Calculated properties

ordered Ba0.5Ca0.5WO4 (I-4, No. 82), at a pressure of 10 GPa; GGA-PBEsol; electron effective mass: 2.08 m0
ZrTiO4 (Cm); GGA-PBEsol; lattice constant a: 12.66 Å; unit-cell parameter b: 3.894 Å; c-axis length: 9.008 Å; density ρ: 4.260 g cm⁻³; average nearest-neighbor distance ⟨dNN⟩: 1.893 Å; angle between the a and c axes of the conventional cell: 134.5 deg [experiment: ZrTiO4 (orthorhombic, Pbcn): density = 5.15 g/cm³ (theoretical density from unit cell)]
Pb3Co2Ge4O14 (P1, No. 1); r²SCAN; magnetic moment: 0.3 μB per atom
Sn2CSi (P-4m2, No. 115); GGA-PBEsol; formation enthalpy: 0.7 eV atom⁻¹
MgN2 (I4/mmm, No. 139); GGA-PBEsol (remark: without LO-TO splitting); maximum zone-center phonon frequency (no LO-TO splitting): 1505 1/cm
LaY (R3m, No. 160); GGA-PBEsol; cell volume per atom: 32 Å^3/atom
NiSc (Pm-3m, No. 221), -1.5% biaxial strain parallel to (001); MS2; calculated VBM–CBM gap: 0.0 eV
Sr2TiSnO6 (P4/mmm, No. 123), at a pressure of 6 GPa; GGA-PBEsol; relative volume change: -3.219 %
CoPt2NiSi2 (R3m), at 10 GPa; r²SCAN; relative volume change: -4.489 %
rutile ZnF2 (P42/mnm); GGA-PBE; electron effective mass: 0.43 m0
NaMnO2 (P-1, No. 2); PBE+U; largest atomic spin magnetic moment: 3.779 μB [experiment: ordered moment = 2.92 μB (for Mn, neutron powder diffraction)]
ordered Si0.5Ge0.5 (P3m1, No. 156), uniaxial strain ∥ [11-20]: +2.4%; GGA-PBEsol; frequency of the lowest Γ-point optical mode (negative values denote imaginary frequencies): 52.58 1/cm